formula	symmetry	system	expt.	theory	remark	result
Al4NP3	P-4m2	-	-	GFN1-xTB (tight binding)	-	incompressibility 74 GPa
monoclinic AgGeSeS2	C2/m	-	-	r2SCAN+D3(BJ)	-	D(E) averaged from about 0.4 eV below to about 0.4 eV above EF 0.416 states/eV per atom
monoclinic ordered In0.625Al0.375As	Cm	-	-	HSE	-	computed electronic band gap 1.12 eV
BaSbAuTe3	P21/m	-	-	GGA-PBEsol	-	min. optical phonon freq. at Γ (imag. as negative) 26.96 cm^-1
tetragonal YScIn2N4 (yttrium scandium indium nitride)	P4mm	-1% uniaxial strain along [001]	-	r²SCAN	-	strain-induced change in total energy 0.989 meV atom⁻¹; uniaxial stress (+ tensile, − compressive) -2.403 GPa
NaCaAsO4	I-4	-	-	r²SCAN	-	computed Eg^dir 4.277 eV
orthorhombic Nb4Au intermetallic	Fmmm	-	-	r²SCAN	-	a-axis lattice constant 3.450 Å; b-axis length 4.405 Å; lattice parameter c 23.41 Å; crystallographic density Dx 10.62 g cm⁻³; mean nearest-neighbour (NN) spacing 2.798 Å; mean Nb–neighbor distance (14 nearest neighbors) 3.044 Å
monoclinic Mg2ZnC3N6	C2/m	at 16 GPa	-	rev-vdW-DF2	-	computed electronic band gap 3.16 eV
rhombohedral LiAgPb2I6 (lithium silver lead iodide)	R3	at 2 GPa	-	GGA-PBEsol	-	computed Eg^dir 2.354 eV
tetragonal Ga2SiSe	I-42d	-	-	PET-OMAD-S+D3(BJ) (machine-learned potential)	-	min. optical phonon freq. at Γ (imag. as negative) 70.31 cm^-1; lattice thermal conductivity (κxx + κyy + κzz)/3 at 300 K 11.61 W m⁻¹ K⁻¹; κph(300 K) perpendicular to the c axis 11.90 W m⁻¹ K⁻¹; κph ∥ c at 300 K 11.04 W m⁻¹ K⁻¹; average κL at 300 K (isotopically pure) 12.03 W m⁻¹ K⁻¹
tetragonal CuGa3As2Se2	P-4m2	on the lattice of CuAl3As2Se2	-	HSE	-	computed Eg^dir 1.035 eV
tetragonal Ti2MoNi intermetallic	P4/mmm	-	-	HSE	-	formation enthalpy -0.24 eV per atom
CdInPSe	R3m	-4.5% uniaxial strain along [0001]	-	r²SCAN	-	strain-induced change in total energy 15.27 meV atom⁻¹; uniaxial stress (+ tensile, − compressive) -3.810 GPa
tetragonal strontium orthosilicate	I4/mmm	-	Sr2SiO4 (orthorhombic, Pnma): formation enthalpy = -2305 kJ/mol (298 K)	WC	-	formation enthalpy -2.91 eV per atom
triclinic Bi4O7 (bismuth oxide)	P-1	+2% biaxial strain in the (001) plane	Bi4O7 (P-1): a = 6.725, b = 6.995, c = 7.796 Å (295 K, synchrotron and neutron powder diffraction, on the paper's own axes)	r²SCAN	-	a-axis lattice constant 6.903 Å; b-axis length 7.150 Å; lattice parameter c 7.750 Å; crystallographic density Dx 8.912 g cm⁻³; mean nearest-neighbour (NN) spacing 2.127 Å; minimum first-shell distance around O 2.069 Å
trigonal In6N3PAs2	P31m	-	-	PET-OMAD-S (machine-learned potential)	-	volume 21.0 Å^3/atom
PtSO4	I-4	-	-	GGA-PBEsol	doubtful	harmonic mean of the directional hole effective masses 2.432 m_0
tetragonal Hf2Pb intermetallic	I4/mcm	-	-	PET-OMat-S (machine-learned potential)	-	volume 23.4 Å^3/atom
cubic ZrPtGe (zirconium platinum germanide)	F-43m	-	-	PBEsol+SOC	-	CBM effective mass 1.10 m_0
rhombohedral Y3AlAs4 (yttrium aluminum arsenide)	R3m	-	-	r²SCAN	-	volume 30.9 Å^3/atom
half-Heusler ZrPtPb	-	on the lattice of ZrPtSn	-	MS1	-	computed Eg^dir 1.902 eV
orthorhombic Eu2AgMg intermetallic	Amm2	-	-	r²SCAN	doubtful: it relaxed to a cell whose proportions differ from the given one's by over 8%	Poisson's ratio (Voigt–Reuss–Hill average) 0.356; longitudinal sound velocity vl (polycrystalline) 2.430 km s⁻¹; speed of sound (shear waves, polycrystal) 1.149 km s⁻¹; Debye temperature from elastic constants 121.9 K
In7Zn2	P-31m	-	-	GGA-PBEsol	-	volume 23.4 Å^3/atom
orthorhombic strontium pyrotantalate	Cmcm	+3.38% shear strain between [100] and [001]	-	GGA-PBEsol	without LO-TO splitting	highest Γ-point phonon frequency 865 cm^-1